| crystal | symmetry | system | method | remark | result | measured |
|---|---|---|---|---|---|---|
| PtCu | P-6m2 | - | PBEsol | - | room-temperature resistivity 4.2 micro-ohm cm | - |
| ε-TiH$_{2}$ | I4/mmm | at 9 GPa | r2SCAN+rVV10 | - | average volume per atom 6.7 A^3/atom | TiH2 (I4/mmm) at ambient pressure: volume 7.25 Å³/atom (diffraction) |
| ordered LiI$_{0.5}$Br$_{0.5}$ | P4/mmm | - | vdW-DF | - | calculated band gap 4.91 eV | - |
| antiperovskite Sc3InC | Pm-3m | - | WC | - | DOS near E$_{F}$ (about ±0.2 eV) 0.151 states/eV per atom | - |
| CaF2 | Fm-3m | - | PBEsol | - | average volume per atom 13.3 A^3/atom | volume 13.59 Å³/atom (diffraction) |
| rock-salt MgS | - | - | optB88-vdW | - | calculated band gap 2.79 eV | - |
| RbO$_{3}$Cl | R3m | - | r²SCAN | - | calculated band gap 5.73 eV | - |
| LiPO$_{3}$ | R-3c | - | LAK | doubtful: it includes the strain energy of another functional's geometry | enthalpy of formation -2.28 eV/atom | LiPO3 (monoclinic, P2/c): formation enthalpy -1254.8 kJ/mol, or -2.601 eV/atom (298 K) |
| ordered Mg$_{0.5}$Cd$_{0.5}$Se | R-3m | - | PET-OMAD-S (machine-learned potential) | - | stiffness matrix element C44 35.13 GPa; Poisson's ratio from the Hill-averaged bulk and shear moduli 0.282; polycrystalline longitudinal sound velocity 4.392 km/s; speed of sound (shear waves, polycrystal) 2.420 km/s; θ$_{D}$ from the mean sound velocity 289.4 K | - |
| Al2AsP | P-4m2 | 3 + 3 superlattice | PBEsol | - | average κ$_{L}$ at room temperature 34.57 W m⁻¹ K⁻¹; lattice thermal conductivity perpendicular to the c axis at room temperature 41.44 W m⁻¹ K⁻¹; phonon thermal conductivity along the c-axis at room temperature 20.83 W m⁻¹ K⁻¹; average lattice thermal conductivity of the isotopically pure crystal at room temperature 34.57 W m⁻¹ K⁻¹ | - |
| ordered Zr$_{0.5}$Ti$_{0.5}$C | P4/mmm | - | PBE | - | average volume per atom 11.7 A^3/atom | - |
| hexagonal Na$_{3}$Sb | - | - | TASK | - | hole effective mass (harmonic mean over directions) 0.637 m₀ | - |